DFT results

formula, symmetry, case, functional, remark, calculated band-gap energy [eV], experimental value
PdHgF6, R-3, on the lattice of NiHgF6, evGW0@r2SCAN, -, 4.76, -
Au6 Co1 Fe2 Zr3, C2/m, -, BEEF-vdW, -, 0.00, -
CuAlCOCl4, P-1, -1% uniaxial strain along [100], ωB97X, doubtful: the cell may not be fully relaxed, 10.83, -
Al2 Cu1 Ni1, P3m1, -, HSE06, -, 0.00, -
Ca2 Ni2 Zn1, Immm, "+1.6% biaxial strain in the (100) plane, other dimensions held", HSE06, -, 0.00, -
As1 Nb8 P7, Cmm2, +1.6% biaxial strain in the (010) plane, HSE12s, -, 0.00, -
MnGaSi, I4/mmm, -2% biaxial strain in the (001) plane, SG4, -, 0.00, -
LaSe2, Immm, +0.75% biaxial strain in the (010) plane, vdW-DF3-opt2, -, 0.74, "LaSe2 (P21/c): band gap = 1.06 eV (film, optical transmission)"
As1 Cl1 Mg2, P4/mmm, -, r2SCAN, doubtful: the gap is so narrow that the bands may be crossed or inverted, 0.11, -
Ba1 Br5 Sb1 Sr3, Imm2, "-2.4% biaxial strain in the (010) plane, other dimensions held", HSE06, -, 1.96, -
RuCo2Ga, Fm-3m, on the lattice of FeCo2Ga, HISS, -, 0.00, -
Sn, C2/m, -, HISS, -, 0.00, "Sn (α): band gap = 0.0 eV (300 K, direct)"